First-principles data

## ordered Si0.5Sn0.5 [R3m, no. 160]
SCAN results
electronic density of states near the Fermi level (within about 0.2 eV): 0.116 states/eV per atom

## AuInSn [F-43m]
RPBE results
electronic density of states near the Fermi level (within about 0.2 eV): 0.376 states/eV per atom
average electron speed at the Fermi level: 10.49 10⁵ m/s

## Ti2CS2 [I4/mmm, no. 139], at p = 6 GPa
PBEsol+D3(BJ)-ATM results
remark: doubtful
electronic density of states near the Fermi level (within about 0.2 eV): 0.300 states/eV per atom

## B2 YAg
r2SCAN meta-GGA results
electronic density of states near the Fermi level (within about 0.2 eV): 0.587 states/eV per atom
average electron speed at the Fermi level: 6.148 10⁵ m/s
Voigt–Reuss–Hill shear modulus: 28.38 GPa
isotropic Young's modulus in the Voigt–Reuss–Hill (VRH) scheme: 75.25 GPa
C11: 100.7 GPa
C12: 57.55 GPa
experiment: C11 = 102.4 GPa (300 K, experiment quoted from Morris et al. 2004), C12 = 54 GPa (300 K, experiment quoted from Morris et al. 2004)

## Sn4Ge3C [P-43m, no. 215], uniaxial [111] strain of +2.4%
DFT (PBEsol) results
remark: doubtful
electronic density of states near the Fermi level (within about 0.2 eV): 0.129 states/eV per atom

## MnFePt6 [Fm-3m, no. 225]
AM05 results
electronic density of states near the Fermi level (within about 0.2 eV): 0.883 states/eV per atom
spin polarisation near the Fermi level: -3.05 %
highest spin magnetic moment among all atomic sites: 3.785 μB

## Sn [Ia-3, no. 206]
DFT-LDA results
electronic density of states near the Fermi level (within about 0.2 eV): 0.309 states/eV per atom

## ordered Pd2Si0.5Ge0.5 [P-6m2, no. 187]
DFT (PBE) results
electronic density of states near the Fermi level (within about 0.2 eV): 0.477 states/eV per atom

## Ni4AgAuSn2 [P4/mmm, no. 123], +1.5% isotropic strain within the (001) plane
LAK results
electronic density of states near the Fermi level (within about 0.2 eV): 0.526 states/eV per atom

## MgCuSnGeO6 [R3, no. 146]
TPSS results
electronic density of states near the Fermi level (within about 0.2 eV): 0.409 states/eV per atom
spin polarisation near the Fermi level: -100 %
highest spin magnetic moment among all atomic sites: 0.646 μB

## Ti3Hf2C2N3 [Imm2, no. 44], biaxially strained by +2% in the (001) plane, cell otherwise fixed
DFT (PBE) results
electronic density of states near the Fermi level (within about 0.2 eV): 0.356 states/eV per atom
strain energy per atom: 15.73 meV per atom
average in-plane stress (tensile positive): 11.52 GPa

## Ti3HfCP3 [R3m], -4.5% uniaxial strain along [0001], other dimensions held
DFT (PBE) results
electronic density of states near the Fermi level (within about 0.2 eV): 0.489 states/eV per atom
strain energy per atom: 23.95 meV per atom
uniaxial stress (tension positive): -11.70 GPa

## hexagonal close-packed La, +3% isotropic strain within the (0001) plane
DFT-LDA results
remark: doubtful
electronic density of states near the Fermi level (within about 0.2 eV): 1.772 states/eV per atom
strain energy per atom: 6.313 meV per atom

## ZnTiSn [P63/mmc, no. 194]
DFT (PBEsol) results
electronic density of states near the Fermi level (within about 0.2 eV): 0.833 states/eV per atom
spin polarisation near the Fermi level: 28.74 %
highest spin magnetic moment among all atomic sites: 0.610 μB

## TiMoRu2N2 [P4mm, no. 99]
revPBE results
electronic density of states near the Fermi level (within about 0.2 eV): 0.771 states/eV per atom

## Hf2S [P63/mmc, no. 194], at p = 12 GPa
DFT (PBEsol) results
remark: doubtful: the average over energy may be far from the value at the Fermi level itself, and can even change the other way
electronic density of states near the Fermi level (within about 0.2 eV): 0.407 states/eV per atom

## RuNiGeSi [P4mm, no. 99]
LAK results
electronic density of states near the Fermi level (within about 0.2 eV): 0.320 states/eV per atom

## Mn3AlC [Pm-3m]
DFT (PBE) results
electronic density of states near the Fermi level (within about 0.2 eV): 0.766 states/eV per atom
spin polarisation near the Fermi level: -42.11 %
highest spin magnetic moment among all atomic sites: 1.352 μB
isotropically averaged Drude plasma energy: 3.378 eV
direction-averaged ρλ: 11.65 10⁻¹⁶ Ω m²
experiment: ordered moment = 1.25 μB (perovskite type, for Mn)

## La3Al [Pm-3m, no. 221]
r2SCAN+D3(BJ) results
electronic density of states near the Fermi level (within about 0.2 eV): 1.289 states/eV per atom
average electron speed at the Fermi level: 3.262 10⁵ m/s

## Nb3Mo2N5 [C2/m]
PW91 results
electronic density of states near the Fermi level (within about 0.2 eV): 0.495 states/eV per atom

## ordered Hf0.75Zr0.25N [I4/mmm, no. 139], biaxially strained by +2.4% in the (110) plane, cell otherwise fixed
DFT (PBEsol) results
electronic density of states near the Fermi level (within about 0.2 eV): 0.325 states/eV per atom

## ZrNbSi2 [Pmmm, no. 47], at p = 2.5 GPa
DFT (PBE) results
electronic density of states near the Fermi level (within about 0.2 eV): 0.560 states/eV per atom

## MoNbN2 [P4/mmm, no. 123]
DFT (PBEsol) results
electronic density of states near the Fermi level (within about 0.2 eV): 0.598 states/eV per atom
average electron speed at the Fermi level: 5.780 10⁵ m/s
Voigt–Reuss–Hill shear modulus: 99.09 GPa
isotropic Young's modulus in the Voigt–Reuss–Hill (VRH) scheme: 271.5 GPa
C11: 500.6 GPa
C12: 382.9 GPa

## Ag2AuSn [Pmm2, no. 25]
r2SCAN meta-GGA results
electronic density of states near the Fermi level (within about 0.2 eV): 0.241 states/eV per atom

## AuCu2Sn [P-6m2]
r2SCAN meta-GGA results
electronic density of states near the Fermi level (within about 0.2 eV): 0.408 states/eV per atom
average electron speed at the Fermi level: 10.04 10⁵ m/s

## ordered ZrS0.5Se1.5 [P3m1, no. 156]
GFN1-xTB (tight binding) results
remark: doubtful: it relaxed to a cell whose proportions differ from the given one's by over 8%
electronic density of states near the Fermi level (within about 0.2 eV): 0.304 states/eV per atom
Voigt–Reuss–Hill shear modulus: 14.26 GPa
isotropic Young's modulus in the Voigt–Reuss–Hill (VRH) scheme: 38.95 GPa
C11: 104.4 GPa
C12: 46.42 GPa
C13: 20.66 GPa

## HfCo2 [Fd-3m, no. 227]
PW91 results
electronic density of states near the Fermi level (within about 0.2 eV): 1.266 states/eV per atom

## ZrCo3P2 [P6/mmm]
r2SCAN meta-GGA results
electronic density of states near the Fermi level (within about 0.2 eV): 0.688 states/eV per atom
spin polarisation near the Fermi level: 48.69 %
highest spin magnetic moment among all atomic sites: 0.434 μB

## Ba2TiVO6 [P4/mmm]
PBE+U results
electronic density of states near the Fermi level (within about 0.2 eV): 0.150 states/eV per atom
spin polarisation near the Fermi level: 100 %
highest spin magnetic moment among all atomic sites: 1.145 μB

## Li2PdAl [F-43m]
DFT (PBEsol) results
electronic density of states near the Fermi level (within about 0.2 eV): 0.365 states/eV per atom
average electron speed at the Fermi level: 8.567 10⁵ m/s
isotropically averaged Drude plasma energy: 7.439 eV
direction-averaged ρλ: 8.206 10⁻¹⁶ Ω m²

## La2NiLiSb4 [P-4m2, no. 115], -1% isotropic strain within the (100) plane
DFT (PBE) results
electronic density of states near the Fermi level (within about 0.2 eV): 0.410 states/eV per atom
strain energy per atom: 1.809 meV per atom
average in-plane stress (tensile positive): -1.166 GPa

## Ni4AuCuSn2 [R-3m], -0.75% uniaxial strain along [11-20]
DFT (PBE) results
electronic density of states near the Fermi level (within about 0.2 eV): 0.494 states/eV per atom